| crystal | space group | case | theory | computed minimum direct band gap [eV] | experiment |
|---|---|---|---|---|---|
| Ge1 Sb2 Te4 | R3m | ultrathin sheet, layer number N = 1 | hybrid DFT (HSE06) | 0.729 | - |
| thortveitite-type Cd2As2O7 (110) surface | C2/m | film 11.1 angstroms in thickness | PBE0@PBE | 4.577 | - |
| Bi2 Se4 Zn1 | R-3m | ultrathin sheet, layer number N = 1 | PBEsol+D3 | 1.232 | - |
| Hf1 O4 Sn1 | P-421m | - | DFT (PBEsol) | 2.254 | - |
| ordered Ge0.5Si0.5O2 | P-421m | - | DFT (PBEsol) | 2.829 | - |
| Bi1 Li1 O3 (11-20) surface | R-3c | film 10.9 angstroms in thickness | DFT (r2SCAN) | 0.294 | bulk Bi1 Li1 O3 (Pccn): optical gap = 1.7 eV (diffuse reflectance) |
| rutile-type SiO2 (100) surface | - | film 8.4 angstroms in thickness | DFT (PBEsol) | 4.642 | bulk SiO2 (P42/mnm): optical gap = 8.75 eV (single crystal, 290 K, optical absorption threshold) |
| argutite (GeO2) | - | (101) surface plane, film 7.3 angstroms in thickness | DFT (PBEsol) | 1.767 | bulk GeO2 (rutile, P42/mnm): band gap = 4.68 eV (10 K, optical absorption) |